DFT results

Within PET-OMat-S (machine-learned potential), PdNiO$_{2}$ (#166) is found to have a volume of 11.3 Å³ per atom.
Within HSE06 hybrid DFT, Nb3Pd2 (I4/mmm) (-3% biaxial strain in the (001) plane) is found to have a volume of 15.7 Å³ per atom.
Ti3RuAg4 (P4/mmm) was studied in MACE-MPA-0 (machine-learned potential), where its volume equals 16.7 Å³ per atom.
In$_{3}$AsS$_{3}$ (#8) was studied in HSE06 hybrid DFT, where its volume equals 28.4 Å³ per atom.
KNaYScSe$_{4}$ (#10) was studied in r2SCAN+D3(BJ), where its volume equals 25.8 Å³ per atom.
Within PET-OMat-S (machine-learned potential), MgZn$_{2}$SeTe$_{2}$ (#44) is found to have a volume of 28.9 Å³ per atom.
CoSnPb (Ima2) was studied in HISS, where its volume equals 18.6 Å³ per atom.
Zr$_{2}$NbCo$_{2}$ (#71) was studied in optPBE-vdW, where its volume equals 17.1 Å³ per atom.
Within PET-MAD-S 1.6 (machine-learned potential), AgTe$_{2}$S (#8) is found to have a volume of 26.8 Å³ per atom.
Within optB88-vdW, BaIn2 (P6/mmm) is found to have a volume of 35.8 Å³ per atom.
Cu$_{3}$InSb$_{2}$ (#139) was studied in r2SCAN meta-GGA, where its volume equals 19.6 Å³ per atom.
Within r2SCAN meta-GGA, B2 RhIn is found to have a volume of 16.4 Å³ per atom. Experiment gives RhIn (Pm-3m) a volume of 16.32 Å³/atom (diffraction).
MgZr$_{2}$Au$_{3}$ (#123) was studied in mBEEF, where its volume equals 18.5 Å³ per atom.
Within DFT (PBEsol), ZrRu2Si (Fm-3m) (at 6 GPa) is found to have a volume of 14.2 Å³ per atom.
TiNb$_{2}$Ir$_{9}$ (#164) was studied in PET-OMAD-S (machine-learned potential), where its volume equals 14.4 Å³ per atom.
MgHfAu$_{2}$ (#225) was studied in HSE06 hybrid DFT, where its volume equals 18.5 Å³ per atom.